Simulation summary

Compound, Symmetry, System, Theory, Remark, Result, observed
Au4 Bi1 In1 Sb2, "I4/mmm, tetragonal", "Pb atom occupying a Bi lattice site (Pb(Bi)), site fraction 1/4", PBEsol, -, DOS within ~0.4 eV of EF 0.443 states/eV per atom, -
hexagonal La2O2S, P-3m1, "(11-20) surface, 6.0 Å film", LDA, doubtful: it includes the strain energy of another functional's geometry, surface formation energy 1.2 J m-2, -
Ag2ZnAsS4, I-4, -, PET-MAD-S 1.6 (machine-learned potential), -, C44 11.29 GPa; Poisson's ratio (Hill) 0.409; longitudinal sound speed in the polycrystalline material 3.984 km s⁻¹; polycrystalline shear wave velocity 1.564 km s⁻¹; Debye temperature (elastic) 187.7 K, -
As2 C2 Nb3 Ti1, "P3m1, trigonal", "Ag atom occupying a Ti lattice site (Ag(Ti)), site fraction 1/4", r2SCAN+rVV10, -, DOS within ~0.4 eV of EF 0.311 states/eV per atom, -
niobium disulphide (NbS2), "P-6m2, hexagonal", "P atom occupying a S lattice site (P(S)) (site 3 of 4), site fraction 1/24", r2SCAN, -, DOS within ~0.4 eV of EF 0.691 states/eV per atom, -
Pt1 Si3 Y2, "P6/mmm, hexagonal", "Ge atom occupying a Si lattice site (Ge(Si)), site fraction 1/12", vdW-DF3-opt2, -, DOS within ~0.4 eV of EF 0.343 states/eV per atom, -
SnGe3Pb5C, R3m, -, rVV10, -, formation enthalpy 0.5 eV per atom, -
As3 Ca1 Sr1 Zn2, "P-1, triclinic", "neutral antisite Zn on the As sublattice (Zn(As)) (7-fold site), 28-atom supercell, elemental reference states", SevenNet-0 (machine-learned potential), -, formation energy E_f 1.4 eV, -
Ba1 I6 In2 Sr1, "R3, rhombohedral", -, PBEsol, doubtful, electron band mass 0.94 m_0, -
molybdenum monoarsenide (MoAs), "P3m1, trigonal", -, r2SCAN, -, cell parameter a 3.349 Å; unit cell dimension c 3.326 Å, -
Ba1 N3 Sr2 Ta1, "Amm2, orthorhombic", -, PBEsol, -, formation enthalpy -1.0 eV per atom, -
As1 Cd4 P2 Rb1, "R-3m, rhombohedral", "neutral missing Rb atom (v(Rb)), 32-atom supercell, elemental reference states", PBEsol, -, formation energy E_f 2.1 eV, -
alpha-molybdenum diboride, "P6/mmm, hexagonal", "Pd atom occupying a Mo lattice site (Pd(Mo)), 6.25% Pd-doped", rMS-RPBEl, -, DOS within ~0.4 eV of EF 0.438 states/eV per atom, -
Si5C, P2/m, -, r2SCAN, -, DOS within ~0.4 eV of EF 0.082 states/eV per atom, -
VPt, P4/mmm, -, r2SCAN, -, atomic volume 14 A^3/atom, volume 14.08 Å³/atom (diffraction)
Al1 Mn1 S7 Y3, "P63, hexagonal", -, r2SCAN+rVV10, not the ground state, maximum local spin moment 4.354 μB, -